According to DFT-PBEsol, the (101) surface of LaNi4Si2 [I4/mcm] (7.7 Å film) has a computed band-gap energy of 0.00 eV.
According to DFT (r2SCAN), the (110) surface of FeMoTi2 [P4/mmm] (4.3 Å film) has a N(E) within ~0.2 eV of E_F of 1.045 states/eV per atom.
At the DFT (r2SCAN) level, a (110)-cut slab of Co2Ir3W (about 8 Å thick (on the ordered crystal's own axes), with Ru for the outermost Co) shows a magnetic moment per atom of 0.54 μB/atom.
According to DFT (r2SCAN), a neutral Cs-site vacancy in AuBr4Cl2Cs2Cu [I4/mmm] (30-atom cell) (remark: doubtful: the moment doesn't fit the electron count, so bands are partly filled on this k-mesh) has a total magnetization of the cell of 0.778 μB and a max. atomic spin moment m_s of 0.311 μB.
At the hybrid DFT (HSE06) level, a (10-10) film of CoAuSn4 (about 8 Å thick ({211} on the underlying cubic axes), with Bi for the outermost Sn) (remark: doubtful: a label or description may not fit the structure that was computed) shows a N(E) within ~0.2 eV of E_F of 0.358 states/eV per atom.
At the DFT (r2SCAN) level, a neutral Ge antisite on the Si site (site 2 of 10) in GeSi10Sn3 [Cm] (42-atom cell) shows a mean outward relaxation of the nearest neighbours around the defect of 0.038 Å and a largest displacement of a host atom of 0.040 Å.
According to GW (G₀W₀@PBEsol), distrontium stannate [Pbam] has a computed largest energy gap near the Fermi level of 4.047 eV and a computed energy gap between occupied and unoccupied states of 4.047 eV. Experimentally, Sr2SnO4 (Cmce) has an optical gap of 4.6 eV (roughly, at an unstated temperature, by optical absorption).
At the DFT (r2SCAN) level, the (100) surface of Fe3C-type Pt3Si (5.5 Å film) shows a work function φ of 5.10 eV.
At the DFT (r2SCAN) level, the (100) surface of orthorhombic perovskite scandium orthoaluminate (7.8 Å film) shows an E_vac − E_VBM of 6.71 eV.
At the r²SCAN+rVV10 level, an isolated sheet of Pt3Se5Te5V2 [Cm] (1 layer) shows a magnetic moment per atom of 0.14 μB/atom.
According to r²SCAN+D3(BJ), an isolated sheet of ordered Hf0.6Ti0.4Se1.6Te0.4 has a computed energy gap between occupied and unoccupied states of 0.000 eV.
According to DFT (LDA), a neutral Ni-on-Zn antisite in Ni2ZnAl2 [P4/mbm] (30-atom cell, from the pure elements) (remark: doubtful: it includes the strain energy of another functional's geometry) has a formation energy E_f of 0.12 eV.
At the r²SCAN-L level, a neutral H interstitial in YGa2Sb [P4/mmm] (32-atom cell) shows a N(E) within ~0.4 eV of E_F of 0.364 states/eV per atom.
At the DFT (r2SCAN) level, the (11-20) surface of CoNi3Pt2 [P3m1] (6.6 Å film) shows a magnetic moment per atom of 0.92 μB/atom.
At the DFT-PBEsol level, AsBi2La8Sb3Te2 [P-1] shows an E_form of -1.35 eV per atom.
At the optB88-vdW level, Si substituting for Sb (site 1 of 3) in Sr2Ni3AuSb4 [C222] (1 in 12) shows a N(E) within ~0.4 eV of E_F of 0.509 states/eV per atom.
According to hybrid DFT (HSE06), Si substituting for Al in In2CrAlO6 [R3] (1 in 4) (remark: doubtful: the moment doesn't fit the electron count, so bands are partly filled on this k-mesh) has a computed largest energy gap near the Fermi level of 3.002 eV, a computed energy gap between occupied and unoccupied states of 0.000 eV, a total magnetization of the cell of 12.75 μB and a max. atomic spin moment m_s of 3.060 μB.
According to SCAN+rVV10, a Hf dopant on a Sc site (site 1 of 4) in ordered Sc0.5In0.375Al0.125N [R3m] (8.33% Hf) has a computed largest energy gap near the Fermi level of 1.458 eV and a computed energy gap between occupied and unoccupied states of 0.000 eV.
At the WC level, Cr2Ga [I4/mmm] shows a computed band-gap energy of 0.00 eV.
At the hybrid DFT (HSE06) level, the (110) surface of AgPdSc2 [P4/mmm] (11.7 Å film) shows a work function φ of 3.48 eV.
At the hybrid DFT (HSE06) level, AsO8SbSc2 [P-1] shows a median photon energy of the optical transitions of 10.35 eV.
According to SCAN, the (100) surface of CsHgNaTe2 [I-4m2] (11.9 Å film) has a computed band-gap energy of 0.69 eV.
According to r²SCAN+SOC, TaRhAl2 [P4/mmm] has a N(E) within ~0.2 eV of E_F of 0.294 states/eV per atom.
At the DFT (LDA) level, the (001) surface of PtU [Cmcm] (7.9 Å film) shows a work function φ of 4.00 eV.
According to hybrid DFT (HSE06), the (11-20) surface of ordered Cs0.5Rb0.5CdP [P-3m1] (8.8 Å film) has a computed lowest direct bandgap of 1.620 eV.
According to PET-OMat-S (machine-learned potential), a neutral Ca antisite on the Y site in CaNSnY2 [P4/mmm] (30-atom cell, from the pure elements) has a formation energy E_f of 0.14 eV.
According to B3LYP, a Pb dopant on a Si site in high-pressure clinoenstatite (magnesium metasilicate) (25% Pb) has a computed largest energy gap near the Fermi level of 3.997 eV and a computed energy gap between occupied and unoccupied states of 3.997 eV. As measured, undoped MgSiO3 (enstatite, Pbca) has a band gap of 8.8 eV (300 K, normal-incidence specular reflectance).
At the DFT-PBEsol level, the neutral Zn self-interstitial in Ir2Mg3Y3Zn [P31m] (27-atom cell, from the pure elements) shows a formation energy E_f of 1.67 eV.
At the hybrid DFT (HSE06) level, Te substituting for Br in K2PtBr4 [P4/mmm] (1 in 16) shows a computed largest energy gap near the Fermi level of 1.157 eV, a computed energy gap between occupied and unoccupied states of 1.157 eV and a total magnetization of the cell of 1 μB.
According to DFT-PBEsol, In7Sc3 [P-1] has a N(E) within ~0.4 eV of E_F of 0.527 states/eV per atom.
At the DFT (r2SCAN) level, the (100) surface of LaNi2PSn [P4/nmm] (6.4 Å film) shows an average nearest-neighbor distance of 2.471 Å, a vertical distance between the film's topmost and bottommost nuclei of 4.567 Å and a minimum interatomic distance of 2.158 Å.
At the DFT (r2SCAN) level, a (100)-cut slab of Ga2VZn (about 9 Å thick) (remark: doubtful) shows a work function φ of 4.51 eV.